DFT results

We ran PBEsol on PbIn2CdCl6 (R3) and found that its elastic constant C13 is 20.23 GPa, its elastic constant C33 is 22.47 GPa, its elastic constant C44 is 8.28 GPa, its Poisson's ratio (Hill average) is 0.391, its longitudinal speed of sound in a polycrystal is 2.750 km/s and its transverse speed of sound in a polycrystal is 1.165 km/s. We ran PBEsol on Al2TeSe4 (I4/m) and found that its elastic constant C13 is 12.21 GPa, its elastic constant C33 is 89.06 GPa, its elastic constant C44 is 19.61 GPa, its Poisson's ratio (Hill average) is 0.148, its longitudinal speed of sound in a polycrystal is 3.358 km/s and its transverse speed of sound in a polycrystal is 2.158 km/s. When Zn2IrMg (I4/mmm) is calculated with PBEsol, the elastic constant C13 is 119.2 GPa, the elastic constant C33 is 188.7 GPa, the elastic constant C44 is 88.97 GPa, the Drude plasma energy (mean over directions) is 5.909 eV, the Drude plasma energy (in the basal plane) is 5.953 eV and the Drude plasma energy (along c) is 5.819 eV. We ran PBEsol on ZnAgTi (P-6m2) and found that its elastic constant C13 is 69.60 GPa, its elastic constant C33 is 199.5 GPa, its elastic constant C44 is 16.44 GPa, its Poisson's ratio (Hill average) is 0.354, its longitudinal speed of sound in a polycrystal is 4.721 km/s and its transverse speed of sound in a polycrystal is 2.246 km/s. When WMoRu2 (P4/mmm) is calculated with PBEsol, the elastic constant C13 is 262.8 GPa, the elastic constant C33 is 441.4 GPa, the elastic constant C44 is 161.9 GPa, the Poisson's ratio (Hill average) is 0.319, the longitudinal speed of sound in a polycrystal is 5.966 km/s and the transverse speed of sound in a polycrystal is 3.077 km/s. When BaPbCl4 (P4/mmm) is calculated with optB88-vdW, the elastic constant C13 is 23.26 GPa, the elastic constant C33 is 61.06 GPa, the elastic constant C44 is 6.47 GPa, the Poisson's ratio (Hill average) is 0.365, the longitudinal speed of sound in a polycrystal is 3.393 km/s and the transverse speed of sound in a polycrystal is 1.565 km/s. When Ga2PtRu (P4/mmm) is calculated with HSE06, the elastic constant C13 is 169.3 GPa, the elastic constant C33 is 302.7 GPa, the elastic constant C44 is 69.60 GPa, the Poisson's ratio (Hill average) is 0.336, the longitudinal speed of sound in a polycrystal is 4.995 km/s and the transverse speed of sound in a polycrystal is 2.483 km/s. When AlB4P4Sb (I-4) is calculated with r²SCAN, the elastic constant C13 is 77.39 GPa, the elastic constant C33 is 253.8 GPa, the elastic constant C44 is 133.9 GPa, the Poisson's ratio (Hill average) is 0.172, the Vickers hardness (empirical estimate) is 16.98 GPa and the longitudinal speed of sound in a polycrystal is 8.822 km/s. When SnSrSe2 (R-3m) is calculated with PBEsol, the elastic constant C13 is 39.48 GPa, the elastic constant C33 is 77.19 GPa, the elastic constant C44 is 42.07 GPa, the Poisson's ratio (Hill average) is 0.268, the longitudinal speed of sound in a polycrystal is 4.038 km/s and the transverse speed of sound in a polycrystal is 2.274 km/s. When SnTiMg2 (P4/mmm) is calculated with PBEsol, the elastic constant C13 is 37.60 GPa, the elastic constant C33 is 132.3 GPa, the elastic constant C44 is 56.94 GPa, the Drude plasma energy (mean over directions) is 3.937 eV, the Drude plasma energy (in the basal plane) is 4.162 eV and the Drude plasma energy (along c) is 3.442 eV. We ran PBEsol on La2InAl (P4/mmm) and found that its elastic constant C13 is 47.37 GPa, its elastic constant C33 is 67.65 GPa, its elastic constant C44 is 45.62 GPa, its Drude plasma energy (mean over directions) is 2.966 eV, its Drude plasma energy (in the basal plane) is 3.001 eV and its Drude plasma energy (along c) is 2.895 eV. When anti-Ruddlesden-Popper Sr4Sb2O (I4/mmm) is calculated with PBEsol, the elastic constant C13 is 24.07 GPa, the elastic constant C33 is 79.50 GPa, the elastic constant C44 is 25.12 GPa, the Poisson's ratio (Hill average) is 0.230, the longitudinal speed of sound in a polycrystal is 4.175 km/s and the transverse speed of sound in a polycrystal is 2.474 km/s. We ran PBEsol on MgLiRbTe2 (I-4m2) and found that its elastic constant C13 is 10.26 GPa, its elastic constant C33 is 31.48 GPa, its elastic constant C44 is 6.76 GPa, its Poisson's ratio (Hill average) is 0.273, its longitudinal speed of sound in a polycrystal is 2.899 km/s and its transverse speed of sound in a polycrystal is 1.621 km/s. We ran PBEsol on InKS2 (I-4m2) and found that its elastic constant C13 is 17.65 GPa, its elastic constant C33 is 60.30 GPa, its elastic constant C44 is 12.62 GPa, its Poisson's ratio (Hill average) is 0.310, its longitudinal speed of sound in a polycrystal is 3.908 km/s and its transverse speed of sound in a polycrystal is 2.051 km/s. When ZnHg2MgTe4 (R3m) is calculated with HISS, the elastic constant C13 is 28.26 GPa, the elastic constant C33 is 77.75 GPa, the elastic constant C44 is 15.20 GPa, the Poisson's ratio (Hill average) is 0.325, the longitudinal speed of sound in a polycrystal is 3.277 km/s and the transverse speed of sound in a polycrystal is 1.669 km/s. When CuNa5SbAs (R3m) is calculated with PBEsol, the elastic constant C13 is 7.03 GPa, the elastic constant C33 is 64.52 GPa, the elastic constant C44 is 1.55 GPa and the Poisson's ratio (Hill average) is 0.373. When TiZrCSe (R3m) is calculated with PBEsol, the elastic constant C13 is 104.4 GPa, the elastic constant C33 is 328.6 GPa, the elastic constant C44 is 144.3 GPa, the Poisson's ratio (Hill average) is 0.206, the longitudinal speed of sound in a polycrystal is 7.146 km/s and the transverse speed of sound in a polycrystal is 4.349 km/s. We ran r²SCAN on AuGeBi (P3m1) and found that its elastic constant C13 is 56.48 GPa, its elastic constant C33 is 70.60 GPa, its elastic constant C44 is 19.08 GPa, its Poisson's ratio (Hill average) is 0.417, its longitudinal speed of sound in a polycrystal is 2.224 km/s and its transverse speed of sound in a polycrystal is 0.838 km/s. When Zr2Ta (P6/mmm) is calculated with HSE06, the elastic constant C13 is 58.48 GPa, the elastic constant C33 is 305.0 GPa, the elastic constant C44 is 42.69 GPa, the Poisson's ratio (Hill average) is 0.341, the longitudinal speed of sound in a polycrystal is 4.432 km/s and the transverse speed of sound in a polycrystal is 2.178 km/s. We ran r²SCAN on LaTlSe2 (R-3m) and found that its elastic constant C13 is 26.33 GPa, its elastic constant C33 is 55.16 GPa, its elastic constant C44 is 22.81 GPa, its Poisson's ratio (Hill average) is 0.273, its longitudinal speed of sound in a polycrystal is 3.196 km/s and its transverse speed of sound in a polycrystal is 1.785 km/s. When ZnHg2MgS4 (R3m) is calculated with PBEsol, the elastic constant C13 is 44.86 GPa, the elastic constant C33 is 103.8 GPa, the elastic constant C44 is 15.95 GPa, the Poisson's ratio (Hill average) is 0.365, the longitudinal speed of sound in a polycrystal is 3.949 km/s and the transverse speed of sound in a polycrystal is 1.819 km/s. We ran rVV10 on TiLaO (P4/nmm) and found that its elastic constant C13 is 63.26 GPa, its elastic constant C33 is 166.7 GPa, its elastic constant C44 is 47.21 GPa, its largest spin moment on one atom is 0.405 μB, its Poisson's ratio (Hill average) is 0.300 and its longitudinal speed of sound in a polycrystal is 5.252 km/s. We ran PBEsol on HgSbP (P3m1) and found that its elastic constant C13 is 35.75 GPa, its elastic constant C33 is 55.97 GPa, its elastic constant C44 is 18.36 GPa, its Poisson's ratio (Hill average) is 0.328, its longitudinal speed of sound in a polycrystal is 2.904 km/s and its transverse speed of sound in a polycrystal is 1.471 km/s. We ran HSE06 on ThK2Sb2 (P-3m1) and found that its elastic constant C13 is 11.53 GPa, its elastic constant C33 is 16.27 GPa, its elastic constant C44 is 13.87 GPa, its Poisson's ratio (Hill average) is 0.219, its longitudinal speed of sound in a polycrystal is 2.729 km/s and its transverse speed of sound in a polycrystal is 1.637 km/s. When Zn2BeCdS4 (P3m1) is calculated with PBEsol, the elastic constant C13 is 47.91 GPa, the elastic constant C33 is 162.9 GPa, the elastic constant C44 is 25.41 GPa, the Poisson's ratio (Hill average) is 0.321, the longitudinal speed of sound in a polycrystal is 5.290 km/s and the transverse speed of sound in a polycrystal is 2.715 km/s. We ran PBEsol on delta′-NbN (P63/mmc) and found that its elastic constant C13 is 182.1 GPa, its elastic constant C33 is 660.8 GPa, its elastic constant C44 is 213.1 GPa, its Poisson's ratio (Hill average) is 0.246, its longitudinal speed of sound in a polycrystal is 8.551 km/s and its transverse speed of sound in a polycrystal is 4.965 km/s. As measured, NbN (hexagonal epsilon-NbN, P63/mmc) has a Poisson's ratio of 0.272 (ceramic, 300 K, ultrasonic interferometry), a longitudinal speed of sound of 8.77 km/s (ceramic, 300 K, ultrasonic interferometry) and a transverse speed of sound of 4.91 km/s (ceramic, 300 K, ultrasonic interferometry). We ran PBEsol on GaAlY (P-6m2) (remark: doubtful: it relaxed to a cell whose proportions differ from the given one's by over 8%) and found that its elastic constant C13 is 59.25 GPa, its elastic constant C33 is 84.70 GPa, its elastic constant C44 is 79.74 GPa, its Drude plasma energy (mean over directions) is 4.597 eV, its Drude plasma energy (in the basal plane) is 4.065 eV and its Drude plasma energy (along c) is 5.508 eV. When Ga2CuRh (I-4m2) is calculated with PBEsol, the elastic constant C13 is 107.7 GPa, the elastic constant C33 is 242.9 GPa, the elastic constant C44 is 64.62 GPa and the Poisson's ratio (Hill average) is 0.350. We ran PBEsol on Zr2ZnIn (I4/mmm) and found that its elastic constant C13 is 89.90 GPa, its elastic constant C33 is 151.5 GPa, its elastic constant C44 is 89.49 GPa, its Drude plasma energy (mean over directions) is 4.541 eV, its Drude plasma energy (in the basal plane) is 5.051 eV and its Drude plasma energy (along c) is 3.292 eV. We ran PBEsol on Ti2CO (R3m) and found that its elastic constant C13 is 112.9 GPa, its elastic constant C33 is 534.2 GPa, its elastic constant C44 is 114.9 GPa, its Poisson's ratio (Hill average) is 0.239, its longitudinal speed of sound in a polycrystal is 9.214 km/s and its transverse speed of sound in a polycrystal is 5.395 km/s. We ran PBEsol on VCdInBr6 (P312) and found that its elastic constant C13 is 11.59 GPa, its elastic constant C33 is 15.78 GPa, its elastic constant C44 is 8.42 GPa, its largest spin moment on one atom is 1.921 μB, its Poisson's ratio (Hill average) is 0.323 and its longitudinal speed of sound in a polycrystal is 2.437 km/s. When Al2CTe (P-4m2) is calculated with PBEsol, the elastic constant C13 is 65.14 GPa, the elastic constant C33 is 143.9 GPa, the elastic constant C44 is 47.89 GPa, the Poisson's ratio (Hill average) is 0.306, the longitudinal speed of sound in a polycrystal is 5.854 km/s and the transverse speed of sound in a polycrystal is 3.096 km/s.